HSE06@PBE predicts that In3Ga2AlP6 [P3m1] (-2.4% isotropic strain within the (0001) plane) has a computed lowest direct bandgap of 1.686 eV.

rev-vdW-DF2 gives SnGeSb4Te8 [P2/m] (-0.75% strain applied along the [100] axis) a computed lowest direct bandgap of 0.155 eV.

r2SCAN meta-GGA predicts that cubic boron nitride (+1.2% strain applied along the [110] axis) has a computed lowest direct bandgap of 9.330 eV. As measured, BN (hexagonal (h-BN), P63/mmc) has a smallest direct gap of 6.4 eV (film, 300 K, photocurrent spectroscopy).

HSE03 gives YAlN2 [P4/mmm] a computed lowest direct bandgap of 1.342 eV.